Calculated properties

BiSbTe₃, 2D form, -0.5% equibiaxial in-plane strain by PBEsol -> conduction-band effective mass 0.09 m0
S₃SeSnZr (space group P3m1), uniaxial [11̄00] strain of -1.5% by PBE+D3(BJ) -> unit-cell edge length a 3.641 angstrom, c-axis lattice parameter 11.67 angstrom, D_calc 4.728 g/cc, ⟨d_NN⟩ 2.576 angstrom, d_min(S–first shell) 2.541 angstrom, largest S–ligand distance in the first coordination shell 2.587 angstrom
Co₂Ge₂La (space group I4/mmm) by PBE -> mean density of states in a window of roughly ±0.2 eV centred on E_F 0.894 states/eV per atom
HgMgTe₄Zn₂ (space group P4̄m2), uniaxial [100] strain of -0.75% by PET-OMat-S (machine-learned potential) -> min. optical phonon freq. at Γ (imag. as negative) 28.89 cm⁻¹
MgZr₃ (space group Pm3̄m) by PBEsol (remark: doubtful) -> average Fermi velocity 2.347 10⁵ m/s
AlGaInSb₃ (space group Imm2), +1% (100) biaxial strain by PBEsol -> unit-cell edge length a 4.402 angstrom, b-axis length 4.481 angstrom, c-axis lattice parameter 18.97 angstrom, D_calc 5.119 g/cc, ⟨d_NN⟩ 2.703 angstrom, d_min(Al–first shell) 2.689 angstrom
AuZn (space group P6₃/mmc) by PET-OMat-S (machine-learned potential) -> min. optical phonon freq. at Γ (imag. as negative) 69.90 cm⁻¹
cubic STO (space group Pm3̄m), +1.5% (001) biaxial strain by AM05 -> calculated VBM–CBM gap 1.80 eV; vs observed: unstrained SrTiO3 (cubic perovskite, Pm-3m): band gap = 3.2 eV
Ba₃NbO₇Rh (space group I4mm) by PBEsol -> unit-cell edge length a 4.064 angstrom, c-axis lattice parameter 21.31 angstrom, D_calc 6.789 g/cc, ⟨d_NN⟩ 2.163 angstrom
CGeSi₂ (space group P3m1), +3% (0001) biaxial strain by PBEsol -> mean density of states in a window of roughly ±0.4 eV centred on E_F 0.160 states/eV per atom
bismuth niobate (space group Cmmm) by PBEsol -> volume 14.0 Å^3/atom; vs observed: BiNbO4 (P-1): volume = 13.55 Å³/atom (diffraction)
GePt₂Si (space group P2₁/m), -0.5% (001) biaxial strain by CHGNet 0.3.0 (machine-learned potential) (remark: doubtful: it relaxed to a cell whose proportions differ from the given one's by over 8%) -> volume 16.6 Å^3/atom
wurtzite gallium antimonide by PBE -> volume 29.9 Å^3/atom
HgSeTe₇Zn₇ (space group Pm), uniaxial [001] strain of +2% by PET-OMat-S (machine-learned potential) -> volume 30.0 Å^3/atom
Hf₂NbO₈Ti (space group P4̄2m), -0.75% (001) biaxial strain by LDA -> total magnetic moment per atom 0.00 μB/atom
D022 tantalum trialuminide by LDA -> volume 15.2 Å^3/atom; vs observed: volume = 15.75 Å³/atom (293 K, diffraction)
Cu₃Pt (space group P6̄m2) by MACE-MPA-0 (machine-learned potential) -> volume 13.2 Å^3/atom
ZnSiN2 (space group P3m1) by GW (G₀W₀@PBE) -> calculated VBM–CBM gap 1.73 eV
GaIn₄Sb₅ (space group R3m), pressure: 3 GPa by PBE -> volume 32.9 Å^3/atom
BiTe (space group R-3m), +2.25% biaxial strain in the (0001) plane by PBE -> mean density of states in a window of roughly ±0.2 eV centred on E_F 0.606 states/eV per atom
nickel(II) oxide, 2D form, lattice parameters set to CuO values by PBEsol -> ⟨d_NN⟩ 1.907 angstrom, thickness excluding van der Waals radii 0.000 angstrom, mean distance between the nickel site and the 4 closest atoms 1.907 angstrom
CNb₃P₂ (space group P3̄m1) by PBEsol -> mean density of states in a window of roughly ±0.2 eV centred on E_F 0.522 states/eV per atom
ClF₃Sr₂ (space group R3m) by r²SCAN -> ⟨ε_∞⟩ 2.319, polarization-averaged long-wavelength refractive index 1.523, birefringence (n_e − n_o) -0.007
In2AlGaP4 (space group Pm) by PBE -> volume 23.5 Å^3/atom
WP2 (space group Cmc21) by PET-OMAD-S (machine-learned potential) -> volume 14.5 Å^3/atom; vs observed: volume = 14.64 Å³/atom (diffraction)
SiC (space group P3m1) by GFN1-xTB (tight binding) -> volume 11.8 Å^3/atom; vs observed: SiC (27-layer polytype, R3m): volume = 10.34 Å³/atom (diffraction)
Ge₂S₅Sb₂, 2D form by PBE -> formation energy -0.21 eV per atom
Ta3Si5 (space group P4/mmm) by MS2 (remark: doubtful: it includes the strain energy of another functional's geometry) -> formation energy 0.23 eV per atom
AlH₆La (space group R3̄m), +0.5% (0001) biaxial strain by PBEsol -> min. optical phonon freq. at Γ (imag. as negative) -217.9 cm⁻¹
NbO₅W (space group Amm2) by CHGNet 0.3.0 (machine-learned potential) (remark: without LO-TO splitting) -> highest-frequency Γ mode without LO–TO splitting 695 cm⁻¹
Br₂ClCuK₂ (space group P3m1) by PBE -> volume 28.9 Å^3/atom
LiNaSe (space group F4̄3m), -1.5% (001) biaxial strain by GLLB-SC -> calculated minimum vertical band gap 5.104 eV